Q: What does MACE-MPA-0 (machine-learned potential) give for monoclinic CuHgO (P2₁/m, No. 11)?
A: The energy of formation is -0.35 eV/atom.

Task: estimate the PET-OMat-S (machine-learned potential) result for orthorhombic AgGe₂As₃ (Imm2, No. 44).
Answer: lowest optical phonon at the zone centre (negative if imaginary) 43.72 cm⁻¹

Q: What does r2SCAN give for tetragonal BiTi₂FeO₆ (I4mm, No. 107) (lattice parameters set to ScTi₂BiO₆ values)?
A: The theoretical band gap is 0.00 eV.

Task: estimate the PBEsol result for tetragonal calcium titanate perovskite.
Answer: volume 11.1 Å³/atom
When it is measured, the volume is 11.76 Å³/atom (298 K, diffraction).